We ran DFT (PBEsol) on a (11-20) slab of Mg-Hf compound Mg3Hf2 [R-3m] (t_film = 7.9 Å) and found that its work function is 3.5 eV.
We ran r2SCAN meta-GGA on Cl substituting for B (9-fold site) in Ta3B4 [Immm] (1 in 20) and found that its substitution energy E_sub is 6.4 eV.
We ran DFT (PBEsol) on Pd substituting for Ni (next to 4 Fe, 4 Mn and 4 Ni) in Mn2Fe3Ni3 [P4mm] (1 in 12) (remark: doubtful) and found that its density of states N(E) averaged over approximately E_F ± 0.4 eV is 1.044 states/eV per atom, its spin polarization ratio near the Fermi energy is 33.61 %, its total magnetization of the cell is 4.616 Bohr magnetons and its maximum atom-resolved spin moment is 2.883 Bohr magnetons.
When Bi_Fe in Ba2FeWO6 double perovskite [Fm-3m] (1 of 4 replaced) is calculated with DFT (PBEsol), the density of states N(E) averaged over approximately E_F ± 0.4 eV is 0.236 states/eV per atom, the spin polarization ratio near the Fermi energy is -97.31 %, the total magnetization of the cell is 11 Bohr magnetons and the maximum atom-resolved spin moment is 3.500 Bohr magnetons.
We ran BLYP on the (010) surface of AuAsTe4 [C2/m] (4.2 Å film) and found that its calculated VBM–CBM gap is 0.0 eV.
When neutral As_i in cubic aluminum arsenide (54-atom simulation cell, Al-rich chemical potentials) is calculated with DFT (PBEsol) (remark: doubtful), the formation energy E_f is 4.2 eV.
When L10 TaIr is calculated with PET-OMat-S (machine-learned potential), the cell volume per atom is 16 Å3/atom. In experiments on TaIr (Pmma), the volume is 15.47 Å³/atom (diffraction).
When neutral Ni_Pd in Hf-Pd-Ni-Al compound HfPdNiAl [P-6m2] (32-atom simulation cell) is calculated with DFT-LDA, the density of states N(E) averaged over approximately E_F ± 0.4 eV is 0.565 states/eV per atom.
When ZrTiCoNiGe2 [Pm] is calculated with HSE06 hybrid DFT, the calculated VBM–CBM gap is 0.0 eV.
When Se substituting for Si in tetragonal SiS2 [I-42d] (1 in 8) is calculated with HSE03, the calculated highest occupied to lowest unoccupied eigenvalue gap is 1.213 eV.
We ran HSE06 hybrid DFT on a (10-10) slab of Zr-Ir-Ni-Zn compound Zr3IrNi2Zn3 [P-62m] (t_film = 18.3 Å) and found that its work function is 3.8 eV.
We ran r²SCAN+rVV10 on Nb_In in Bi2Te3-type indium(III) telluride [R-3m] (1 of 14 replaced) and found that its a-axis length is 4.250 Å, its c lattice constant is 30.02 Å, its avg. dopant–NN distance (6 neighbors) is 2.841 Å and its lattice volume change on a per-atom basis is 1.552 %.